YGa2N3 in Cmcm, on the lattice of YSc2N3
functional: HSE
calculated smallest direct gap: 0.683 eV

SnGe₄Si in P3m1, #156, (11-20) in-plane biaxial strain of -2.25%
functional: MACE-MPA-0 (machine-learned potential)
volume: 24.0 Å³/atom

SnYSbS4 in I-4m2
functional: PET-MAD-S 1.6 (machine-learned potential)
volume: 25.0 Å³/atom

NbSnS2Se2 in Cm, +5.4% shear strain between [010] and [100]
functional: PBE+D3(BJ)
density of states within about 0.2 eV of the Fermi level: 0.355 states/eV per atom
energy relative to the unstrained cell: 4.107 meV/atom
shear stress: 1.260 GPa

Nb2CrSi6 in C222
functional: PET-OMat-S (machine-learned potential)
volume: 13.9 Å³/atom

WC-type NbN in P-6m2, at 9 GPa
functional: r²SCAN
change in volume: -2.558 %

In₃NP₂ in P3m1, #156
functional: GGA-PBEsol
remark: without LO-TO splitting
top optical phonon: 489 cm-1

TiSi₂C₂Sn in P3m1, #156
functional: rSCAN
density of states within about 0.2 eV of the Fermi level: 0.341 states/eV per atom
largest spin moment on one atom: 0.262 μB

bcc Fe in Im-3m
functional: optB86b-vdW
elastic constant C12: 164.1 GPa
elastic constant C44: 116.0 GPa
largest spin moment on one atom: 2.115 μB
Poisson's ratio (Hill average): 0.303
longitudinal speed of sound in a polycrystal: 6.370 km/s
transverse speed of sound in a polycrystal: 3.384 km/s
expt.: C12 141 GPa (α, single crystal), C44 117 GPa (298 K, ambient conditions), ordered moment 2.2 μB (for Fe, neutron scattering), Poisson's ratio 0.3 (bcc), longitudinal speed of sound 5950 m/s (293 K), transverse speed of sound 3.24 km/s (α, 298 K)

HfTlAlBi2 in P-4m2
functional: GGA-PBEsol
density of states within about 0.2 eV of the Fermi level: 0.694 states/eV per atom
elastic constant C11: 54.04 GPa
elastic constant C12: 23.76 GPa
elastic constant C13: 18.30 GPa
elastic constant C33: 59.58 GPa
elastic constant C44: -4.20 GPa

SiGe in P3m1, at 1 GPa
functional: PBE0
calculated band gap: 1.68 eV
expt.: Si0.5Ge0.5 (alloy, amorphous): optical gap 1.45 eV (film, hydrogenated a-Si,Ge:H, about 50 at.% Ge, glow discharge, Tauc plot)

HfSSe in P2₁/m, #11, [001] axis strained uniaxially by -0.8%
functional: PBE+D3(BJ)
lowest optical phonon at the zone centre (negative if imaginary): 59.65 cm⁻¹